barium disilicide (P4332, no. 212), +0.75% biaxial strain parallel to (001) | SevenNet-0 (machine-learned potential) (remark: without LO-TO splitting) | top optical phonon 266 cm-1; vs observed: BaSi2 (orthorhombic, Pnma): highest zone-centre phonon = 486 cm⁻¹ (film, Raman microscopy)
Hf8Pt (I4/mmm) | SevenNet-l3i5 (machine-learned potential) (remark: without LO-TO splitting) | top optical phonon 133 cm-1
1T-HfTe2 (P-3m1) | rev-vdW-DF2 (remark: without LO-TO splitting) | top optical phonon 178 cm-1
wurtzite copper hydride | DFT (PBEsol) (remark: without LO-TO splitting) | top optical phonon 1194 cm-1
CaCd2S3 (C2/m, no. 12) | PET-OMat-S (machine-learned potential) (remark: without LO-TO splitting) | top optical phonon 263 cm-1
K2CdSiSe4 (I-42m, no. 121) | r2SCAN meta-GGA (remark: without LO-TO splitting) | top optical phonon 428 cm-1
UReB3 (P63/mmc), +2.4% uniaxial strain along [11-20], other dimensions held | r2SCAN meta-GGA (remark: without LO-TO splitting) | top optical phonon 923 cm-1
Sr2TaZrO6 (R-3) | DFT (PBEsol) (remark: without LO-TO splitting) | top optical phonon 777 cm-1
MgCl2, sheet, +1% biaxial strain in its plane | DFT (PBEsol) (remark: without LO-TO splitting) | top optical phonon 387 cm-1
Ta3Ti3In2 (I4mm, no. 107) | MACE-MPA-0 (machine-learned potential) (remark: without LO-TO splitting) | top optical phonon 214 cm-1
V2Rh3Pt (Cmmm, no. 65) | MACE-MPA-0 (machine-learned potential) (remark: without LO-TO splitting) | top optical phonon 217 cm-1
Sr2Au3ZnGa4 (P-4m2) | PET-OMat-S (machine-learned potential) (remark: without LO-TO splitting) | top optical phonon 166 cm-1
Fe3CoNi2 (C2/m, no. 12) | DFT (PBEsol) (remark: without LO-TO splitting) | top optical phonon 310 cm-1
Ca2FeO3Br (P4/nmm) | rVV10 (remark: not the ground state; without LO-TO splitting) | top optical phonon 599 cm-1
Cd4SnS5 (I4/mmm) | MACE-MPA-0 (machine-learned potential) (remark: without LO-TO splitting) | top optical phonon 242 cm-1
CsGaCl3 (Pm-3m, no. 221) | MACE-MPA-0 (machine-learned potential) (remark: without LO-TO splitting) | top optical phonon 155 cm-1
CaPd3Ge (Imma, no. 74) | PET-OMat-S (machine-learned potential) (remark: without LO-TO splitting) | top optical phonon 278 cm-1
MgCdZn4S6 (P3m1, no. 156) | PET-OMAD-S (machine-learned potential) (remark: without LO-TO splitting) | top optical phonon 404 cm-1
CoCuAl (P3m1) | PET-OMat-S (machine-learned potential) (remark: without LO-TO splitting) | top optical phonon 351 cm-1
Fe2AlSi (P4/mmm, no. 123) | MACE-MPA-0 (machine-learned potential) (remark: without LO-TO splitting) | top optical phonon 326 cm-1
Ti8CoPd3 (P4/mmm, no. 123) | MACE-MPA-0 (machine-learned potential) (remark: without LO-TO splitting) | top optical phonon 321 cm-1
Ni3Co7 (C2/m, no. 12) | PET-OMat-S (machine-learned potential) (remark: without LO-TO splitting) | top optical phonon 257 cm-1
NdCuPb (P63/mmc, no. 194) | SevenNet-0 (machine-learned potential) (remark: not the ground state; without LO-TO splitting) | top optical phonon 156 cm-1
CoAgBi6 (R-3, no. 148) | DFT (PBEsol) (remark: without LO-TO splitting) | top optical phonon 196 cm-1
FeCoPt (P63/mmc, no. 194) | DFT (PBEsol) (remark: without LO-TO splitting) | top optical phonon 295 cm-1
ordered NiSi1.5Ge0.5 (Pn-3m, no. 224) | MACE-MPA-0 (machine-learned potential) (remark: without LO-TO splitting) | top optical phonon 304 cm-1
CoPtNi3Al3 (P4mm) | DFT (PBEsol) (remark: without LO-TO splitting) | top optical phonon 379 cm-1
CoCu (Pm-3m) | DFT (PBEsol) (remark: without LO-TO splitting) | top optical phonon 283 cm-1
SrGe2Sb2 (R-3m) | MACE-MPA-0 (machine-learned potential) (remark: without LO-TO splitting) | top optical phonon 157 cm-1
spinel Ge2SiN4 | DFT (PBEsol) (remark: without LO-TO splitting) | top optical phonon 856 cm-1
W8Co (I4/mmm, no. 139) | PET-OMat-S (machine-learned potential) (remark: without LO-TO splitting) | top optical phonon 201 cm-1
trichromium silicide (Fm-3m, no. 225) | MACE-MPA-0 (machine-learned potential) (remark: without LO-TO splitting) | top optical phonon 301 cm-1